At the PBE level, a neutral vacancy on the O sublattice (site 2 of 6) in O9 Pb3 Ti2 Zr1 (space group P4mm, tetragonal) (simulation box of 30 atoms) (remark: doubtful) shows a net spin moment of the cell of 0.307 μB and a largest spin moment on one atom of 0.125 μB.

At the PBE level, Cs1 F3 Tl1 (space group Fm-3m, cubic) (remark: doubtful: it includes the strain energy of another functional's geometry) shows an energy of formation of -2.20 eV per atom.

According to PBE, NiAs-type CrSb has a density of states within about 0.2 eV of the Fermi level of 0.553 states/eV per atom, a mean Fermi velocity of 4.672 10⁵ m/s, a spin polarisation near the Fermi level of 33.98 % and a largest spin moment on one atom of 2.856 μB. When it is measured, the ordered moment is 2.7 μB (B8_1 (NiAs type), for Cr, given as 2S, below Neel point, neutron diffraction).

At the SCAN level, a neutral interstitial H atom in Al4 Cu1 Ru1 (space group I422, tetragonal) (24-atom simulation cell, with respect to the elemental phases) (remark: doubtful: it includes the strain energy of another functional's geometry) shows a defect formation energy of 0.70 eV.

According to SevenNet-l3i5+D3(BJ) (machine-learned potential), the (010) surface of ScAl3N4 (space group Cm) (8.1 Å film) has a surface energy of 2.11 J/m².

According to PET-MAD-S 1.6 (machine-learned potential), moncheite (PtTe2) (remark: doubtful: it relaxed to a cell whose proportions differ from the given one's by over 8%) has an energy of formation of -0.46 eV per atom. In experiments on it, the formation enthalpy is -81 kJ/mol (powder, 298.15 K, calorimetry).

At the PBE level, ordered Sn0.5Ge0.5N (space group Ima2, orthorhombic) shows a lattice constant a of 5.708 Å, a lattice constant b of 7.811 Å, a lattice constant c of 5.154 Å, a density of 6.340 g/cm³, a mean distance to the nearest neighbour of 1.975 Å and a shortest distance between two atoms of 1.845 Å.

At the WC level, ScIn3O6 (space group R3) shows a mean electron mass of 0.27 electron masses.

At the GFN1-xTB (tight binding) level, Ga3 In2 N6 Y1 (space group P31m, trigonal) shows a shear modulus (Hill average) of 21.91 GPa, a Young's modulus (Hill average) of 60.31 GPa, a highest zone-centre vibration of the computed cell of 591.3 cm⁻¹ and a Poisson's ratio (Hill average) of 0.376.

At the PBE level, a neutral Si vacancy in CoNi3Si8 (space group Fmmm) (24-atom cell, from the pure elements) shows a defect formation energy of 1.40 eV.

At the PBE level, a Bi dopant on a Sb site in Au1 Sb2 (space group Pa-3, cubic) (site fraction 1/16) shows a substitution energy of 0.10 eV.

At the PBE level, a thin (111)-oriented layer of Ag (≈10-Å-thick layer) shows a lattice constant a of 2.934 Å, a mean distance to the nearest neighbour of 2.916 Å and a height between the outermost atoms of 7.137 Å.

At the PBE level, the (11-20) surface of MnB2 (space group P6/mmm) (6.0 Å film) (remark: not the ground state) shows a density of states within about 0.2 eV of the Fermi level of 0.359 states/eV per atom, a spin polarisation near the Fermi level of -15.62 % and a largest spin moment on one atom of 2.358 μB.

According to PBE, MoP (space group P63/mmc) has a density of states within about 0.2 eV of the Fermi level of 0.429 states/eV per atom and a mean Fermi velocity of 5.993 10⁵ m/s.

According to r2SCAN, C3 Nb3 Ta1 (space group R3m, rhombohedral) (+1.5% biaxial strain in the (0001) plane, indexed on the ordered cell) has a density of states within about 0.4 eV of the Fermi level of 0.353 states/eV per atom.

At the PBEsol level, the neutral In self-interstitial in ordered In0.5Ga0.5Te (space group R-3m, rhombohedral) (28-atom simulation cell, with respect to the elemental phases) (remark: doubtful) shows a defect formation energy of 1.73 eV.